First-principles data

In the lab, Mo2Hf (Fd-3m) shows a formation enthalpy of -19.2 kJ/mol (powder, high-temperature direct synthesis calorimetry). With rev-vdW-DF2, we obtain for C15 Mo2Hf a formation enthalpy of -0.15 eV/atom. With LAK, we obtain for CsSbSe2 in P21/c a formation enthalpy of -0.83 eV/atom. With PBE+D3, we obtain for cristobalite-type boron phosphate in I-4 a formation enthalpy of -2.31 eV/atom. As measured, UO3 (P21) has a formation enthalpy of -1220 kJ/mol (β). With BEEF-vdW, we obtain for β-UO3 in P21 a formation enthalpy of -2.98 eV/atom.